Computed values

Crystal	Symmetry	Case	Functional	Result	expt.
PtNi2Pd2Si3	Pm, monoclinic	-	PBEsol	mean atomic volume 13.5 Å^3/atom	-
SnSiS4	P-4m2	-	PBE+D3(BJ)	calculated band gap 1.23 eV	-
MgZn2O3	P3m1	P3m1 order with 33% unlike pairs	revPBE	calculated band gap 1.29 eV	MgZn2O3 (alloy, P63mc): band gap = 3.99 eV (film, optical transmission)
Ga3Sc4BN8	Pm, monoclinic	-	HSE06	calculated minimum direct band gap 3.258 eV	-